Simulation summary

I6 Rb2 Te1 (space group Fm-3m) (on the r2SCAN+rVV10 structure) was studied in TASK, where its calculated direct gap Eg^dir equals 2.16 eV.
B3 Cd4 Lu1 O10 (space group Cm) (on the r2SCAN structure) was studied in G0W0@HSE06, where its calculated direct gap Eg^dir equals 4.66 eV.
Within PBEsol, aragonite-type SrCO3 is found to have a calculated direct gap Eg^dir of 4.44 eV.
Within PBE+D3, ulexite (NaCaB5O6(OH)6·5H2O) is found to have a calculated direct gap Eg^dir of 5.33 eV.
In experiments on B3 Cs1 Ge1 O7 (Pna21), the band gap is 5.76 eV. Within MS2, B3 Cs1 Ge1 O7 (space group Pna2_1) is found to have a calculated direct gap Eg^dir of 5.19 eV.
Experiment gives B3 Ba5 F1 O9 (Pnma) an optical gap of 5.3 eV (orthorhombic, Sr5(BO3)3F type, single crystal, 300 K, optical absorption). B3 Ba5 F1 O9 (space group Pnma) (on the r2SCAN structure) was studied in G0W0@HSE06, where its calculated direct gap Eg^dir equals 7.07 eV.
Cr1 K2 O4 (space group Pnma) was studied in PBE0, where its calculated direct gap Eg^dir equals 5.45 eV.
Measurements on Cd1 Mo1 O6 Te1 (P-421m) find a band gap of 3.59 eV (tetragonal). Cd1 Mo1 O6 Te1 (space group P-42_1m) was studied in r2SCANh, where its calculated direct gap Eg^dir equals 4.40 eV.
Experimentally, PtSb2 (Pa-3) has a smallest direct gap of 0.4 eV. Within PBE0, pyrite-type PtSb2 (space group Pa-3) is found to have a calculated direct gap Eg^dir of 0.85 eV.
In experiments on AgI (P63mc), the band gap is 2.8 eV. β-AgI (space group P63mc) (on the r2SCAN+rVV10 structure) was studied in r2SCANh, where its calculated direct gap Eg^dir equals 2.51 eV.
As measured, TlAsS2 (P21/c) has a band gap of 2.25 eV (lorandite, single crystal, polarized optical spectroscopy). lorandite (TlAsS2) (on the r2SCAN+rVV10 structure) was studied in G0W0@HSE06, where its calculated direct gap Eg^dir equals 2.83 eV.
Within MS2, Ba3 P4 S16 Tb2 (space group Pbcn) (remark: 4f levels left out) is found to have a calculated direct gap Eg^dir of 2.81 eV.
Experimentally, Tl2O3 (Ia-3) has a band gap of 1.4 eV. cubic Tl2O3 (on the r2SCAN structure) was studied in PBEsol-1/2, where its calculated direct gap Eg^dir equals 0.89 eV.
Experiment gives Cs2 Hg3 S4 (Ibam) a band gap of 2.81 eV (direct). Cs2 Hg3 S4 (space group Ibam) (on the r2SCAN+rVV10 structure) was studied in r2SCANh, where its calculated direct gap Eg^dir equals 2.91 eV.
Measurements on CaMoO4 (I41/a) find a band gap of 3.87 eV (powder, optical band gap). scheelite-type CaMoO4 (space group I41/a) was studied in HSEsol, where its calculated direct gap Eg^dir equals 5.03 eV.
Ba3 Cl1 O10 P3 (space group Pca2_1) was studied in revTPSS, where its calculated direct gap Eg^dir equals 5.65 eV.